First-principles data

DFT-r2SCAN predicts that triclinic Pt₁₃B₂ (P1̄) has a formation energy per atom of -0.10 eV atom⁻¹.
B3LYP gives ScGa31O48 (R3) a net magnetic moment μ of 0.00 μ_B/atom.
DFT-r2SCAN gives orthorhombic Mg₃Pd₃Au₂ (Pbam) a net magnetic moment μ of 0.00 μ_B/atom.
DFT-r2SCAN predicts that tetragonal calcium titanium oxide has a V/N of 11.2 Å3/atom. In the lab, it shows a volume of 11.76 Å³/atom (298 K, diffraction).
DFT-r2SCAN predicts that tetragonal Li₃MnGa₄(001) surface (I4/mmm) has a γ_surf of 0.86 J/m^2.
DFT-r2SCAN predicts that orthorhombic Ca₄Ni₄Ge₃(021) surface (Cmcm) (spin polarization neglected) has a γ_surf of 1.04 J/m^2.
r²SCAN+U predicts that monoclinic CaV₄O₈ (C2/m) has a formation energy per atom of -2.61 eV atom⁻¹.
DFT-r2SCAN gives rhombohedral Gd₃Fe₂Ni₇ (R3̄m) a maximum on-site magnetic moment of 7.22 μ_B, a magnetic polarization J of 0.98 T, a magnitude of the spin polarization at the Fermi level of 45 % and an energetic preference for ferromagnetism over the lowest-lying alternative ordering of -86 meV per magnetic atom.
r²SCAN+rVV10 predicts that P at an interstitial site (Pᵢ) in trigonal Y₃As₂Te (P3̄m1) has a binding energy (BE) of one additional P atom of -2.35 eV, a ΔV_rel(P_i) of 30.4 Å^3 and a net cell magnetic moment change ΔM for one added P atom of 0.00 μ_B.
r²SCAN+rVV10 gives triclinic Y₁₂Sn₅S₂₈ (P1) a formation energy per atom of -1.76 eV atom⁻¹.
DFT-r2SCAN predicts that tetragonal V₂Rh₅Ge (P4/mmm) has a V/N of 13.6 Å3/atom.
DFT-r2SCAN predicts that the (001) surface of Sr2TmBiO6 (P21/c) has a γ_surf of 1.17 J/m^2.
r²SCAN+rVV10 predicts that Ag8Cd3Sn4WSe12S4 (Cm) has a formation energy per atom of -0.31 eV atom⁻¹.
DFT-r2SCAN predicts that Hg2Mo2O7 (P2/c) has an ε_STH − ε_VBM of 0.62 eV, a STH binding energy of 0.19 eV and a depth of the self-trapped hole level on O of 0.00 eV.
the study of doping limits (r²SCAN, against HSE06's band edges) predicts that orthorhombic bismuth oxysulfide (Pnnm) has a CBM energy minus n-type Fermi-level pinning energy of -0.37 eV and a p-type doping limit relative to the valence band maximum of 0.85 eV.
DFT-r2SCAN gives orthorhombic HfCoGe (Pnma) an average vacancy-set energy of 2.18 eV.
DFT-r2SCAN predicts that monoclinic Ag₃AuCd(112) surface (P2₁/m) has a work function φ of 4.38 eV.
r²SCANh gives tetragonal Cu₂BeGeS₄ (I4̄2m) a calculated Eg^dir of 1.54 eV, a calculated electronic band gap Eg with SOC included of 1.43 eV, a mass density of 4.08 g/cm^3 and an energy relative to competing phases of 17 meV/atom.
DFT-r2SCAN gives orthorhombic FeNiSi (Pnma) a formation energy per atom of -0.35 eV atom⁻¹.
r²SCAN+rVV10 gives CsAuI2Cl (I4/mmm) a net magnetic moment μ of 0.00 μ_B/atom.
r²SCAN+rVV10 gives A15 Ti₃Ir(100) surface a work function φ of 3.93 eV.
RPA on RPBE's orbitals, for r²SCAN's lowest face gives HoIn (Pm-3m) a γ_RPA of 1.13 J/m^2.
DFT-r2SCAN gives the (130) surface of Ta3GaN (Cmcm) a work function φ of 4.23 eV.
DFT-r2SCAN gives monoclinic Ca₂CoIrO₆ (P2₁/c) a formation energy per atom of -1.97 eV atom⁻¹.
DFT-r2SCAN gives Ti4SnN2 (Cmcm) a bulk modulus K of 180 GPa.
r²SCANh gives orthorhombic K₃In₂Te₄ (Pnnm) a formation energy per atom of -0.94 eV atom⁻¹.
RPBE predicts that tetragonal LiTi₄N₅(310) surface (I4/m) (slab: large) has a DFT (RPBE) adsorption energy for O* of -0.04 eV.
r²SCAN+rVV10 gives SrMg5In2 (Immm) a modulus of rigidity of 22 GPa and an E of 56 GPa.
r²SCAN, harmonic gives tetragonal Ruddlesden–Popper La4310 a minimum optical phonon frequency at q = 0 (r2SCAN, imaginary given as negative) of 61 cm^-1, a highest Γ-point phonon frequency without LO-TO splitting (r2SCAN) of 639 cm^-1, a lowest wavenumber of the cell-doubling phonons calculated with r2SCAN (negative if imaginary) of -232 cm^-1, a max. imag. phonon freq. (r2SCAN, listed as negative, 0 if none) of -232 cm^-1 and a highest frequency in the r²SCAN phonon dispersion of 639 cm^-1.
r²SCAN+rVV10 gives hexagonal MgMoN₂ (P6₃/mmc) an elongation of the equilibrium crystal shape of 1, a flatness of the Wulff polyhedron of 1.03, an area fraction of the dominant facet family in the Wulff shape of 36 %, a weighted surface energy γ̄ (Wulff shape) of 3.01 J/m^2, an energy of formation for a particle 5 nanometres in size of -0.904 eV atom⁻¹ and an ECS sphericity of 0.96.
r²SCANh predicts that triclinic Ga₁₇AlO₁₈(AsO₄)₆ (P1) has a net magnetic moment μ of 0.00 μ_B/atom.
DFT-r2SCAN gives monoclinic Ti₃Ni₇ (C2/m) a net magnetic moment μ of 0.00 μ_B/atom.